DFT results

[r2SCAN meta-GGA] Zn5Se4Te (R3m): electron effective mass = 0.12 electron masses
[HSE06 hybrid DFT] ScAgTe2 (No. 113) (remark: without LO-TO splitting): highest zone-center phonon = 204 cm⁻¹
[HSE06 hybrid DFT] Fe2NiSi (No. 216): magnetic moment = 1.50 μB per atom; vs measured: saturation moment per atom 1.025 μB (inverse Heusler, Hg2CuTi type, SQUID magnetometry)
[PBEsol+DMFT] Sr2MnO2Cl2 (I4/mmm), +1.6% uniaxial strain along [001]: calculated band gap = 2.43 eV
[HSE06 hybrid DFT] MoZn3 (No. 25), on the lattice of MoPd3: density of states within about 0.2 eV of the Fermi level = 0.263 states/eV per atom, mean Fermi velocity = 4.663 10⁵ m/s
[r2SCAN meta-GGA] Y3InCu4O8 (R-3m): formation energy = -2.30 eV per atom
[WC] CrHfAs2 (No. 164): density of states within about 0.4 eV of the Fermi level = 0.487 states/eV per atom, largest spin moment on one atom = 2.731 μB
[DFT-LDA] NiPt4Al5 (No. 123): density of states within about 0.2 eV of the Fermi level = 0.351 states/eV per atom
[HISS] CaIn2SnO6 (R3), at 9 GPa: calculated band gap = 4.84 eV
[HSE06 hybrid DFT] LiPdGa2 (Fm-3m): calculated band gap = 0.00 eV
[r²SCAN+SOC] CaHfPt2Sn (No. 119): density of states within about 0.2 eV of the Fermi level = 0.588 states/eV per atom
[HSE06 hybrid DFT] SrCaO4 (C2): calculated smallest direct gap = 5.634 eV
[HSE06 hybrid DFT] Al2In2N2PAs (No. 25), +1% biaxial strain in the (100) plane: density of states within about 0.2 eV of the Fermi level = 0.071 states/eV per atom, energy relative to the unstrained cell = 2.122 meV/atom, mean in-plane stress, positive in tension = 1.914 GPa
[PET-MAD-S 1.6 (machine-learned potential)] SiGe4C (No. 156): elastic constant C44 = 47.25 GPa, Poisson's ratio (Hill average) = 0.250, Vickers hardness (empirical estimate) = 7.861 GPa, longitudinal speed of sound in a polycrystal = 5.645 km/s, transverse speed of sound in a polycrystal = 3.259 km/s, elastic Debye temperature = 406.1 K
[AM05] HfO2 (P42/nmc): calculated smallest direct gap = 4.742 eV; vs measured: HfO2 (phase not stated): smallest direct gap 5.9 eV
[DFT (PBEsol)] Au5Sn (R32), +1.5% uniaxial strain along [0001], other dimensions held (remark: doubtful: the k-mesh, or the interpolation on it, may be too coarse): energy relative to the unstrained cell = 2.471 meV/atom, uniaxial stress, positive in tension = 2.931 GPa